Cu2CoCrO4 (C2/m), Cl dopant on an O site (next to 3 Co and 1 Cu), substituted fraction x = 1/16 / TPSSh (remark: doubtful) / net spin magnetization integrated over the cell: 0.500 μ_B / largest local spin magnetic moment μ_spin: 2.773 μ_B
Ba6TiO8 (Fm-3m) / DFT-HSE06 / V/N: 20.0 A^3/atom
RuSbP (Pmn2_1), (100) face, film 12.1 angstroms in thickness / DFT-PBEsol / surface formation energy: 1.53 J m-2
AgCd2GaS2Se2 (Cm) / DSH / calculated largest gap near E_F: 1.324 eV / calculated E_LUMO − E_HOMO: 1.324 eV
Pt5Se8Te2 (P3m1), neutral missing Pt atom (site 1 of 5), supercell size: 45 atoms / vdW-DF3-opt1 / average DOS within approximately ±0.4 eV of the Fermi level: 0.353 states/eV per atom
orthorhombic Ag3Sn / DFT-r2SCAN (remark: doubtful: the k-mesh, or the interpolation on it, may be too coarse) / a-axis length: 4.813 Å / lattice constant b: 6.020 Å / c: 5.202 Å; vs measured: a = 4.78, b = 5.968, c = 5.184 Å (diffraction, on the paper's own axes)
W4Ge3Si5 (Amm2), Bi dopant on a Si site (next to 3 Ge, 2 Si and 5 W), substituted fraction x = 1/15 / DFT-r2SCAN / a-axis length: 9.283 Å / lattice constant b: 4.649 Å / c: 8.034 Å / mean dopant-site bond length (CN = 10): 2.769 Å / volumetric strain based on volume per atom: 2.907 %
Sb4Se3Te3 (Immm), (010) surface, 6.0 Å film / DFT-HSE06 (remark: doubtful: it includes the strain energy of another functional's geometry) / surface formation energy: 0.09 J m-2
KGeF3 (P2_1/m), (100) face, film 13.5 angstroms in thickness / DFT-HSE06 / calculated minimum direct band gap: 4.861 eV
Sr3Au2Sn2Pb2 (Cm) / rVV10 (remark: doubtful: it includes the strain energy of another functional's geometry) / mixing enthalpy with respect to C2/m Sr3Au2Sn4 and C2/m Sr3Au2Pb4: 1.304 meV per atom
Sr2SbSnAs (P-1), neutral Sr-on-Sb antisite, supercell size: 30 atoms / optB88-vdW / calculated largest gap near E_F: 0.236 eV / calculated E_LUMO − E_HOMO: 0.000 eV
CaMnOS (Cmc2_1), (100) face, film 3.7 angstroms in thickness / r2SCAN+rVV10 (remark: not the ground state; doubtful: the cells may differ in a second way, such as a distortion that only some of them made, so their differences needn't come from the stated change) / CBM depth below vacuum: 2.36 eV
TiPdTe4 (P-3m1), Pb substituting for Ti, 1 in 4 / r2SCAN+rVV10 / ΔE_sub: 2.07 eV
SrCu (R-3m), (11-20) face, film 8.5 angstroms in thickness / r2SCAN+SOC (remark: doubtful) / average DOS within approximately ±0.2 eV of the Fermi level: 0.481 states/eV per atom
CuAl5 (Pmmm), (110) surface, 6.7 Å film / EAM (force field) / surface formation energy: 0.95 J m-2
EuRu2As2, (101)-oriented film, approximately 8 Å thick, with P on the outermost As sites / DFT-HSE06 / average DOS within approximately ±0.2 eV of the Fermi level: 0.470 states/eV per atom / spin polarisation of the electronic states near the Fermi level: 33.86 % / largest local spin magnetic moment μ_spin: 6.963 μ_B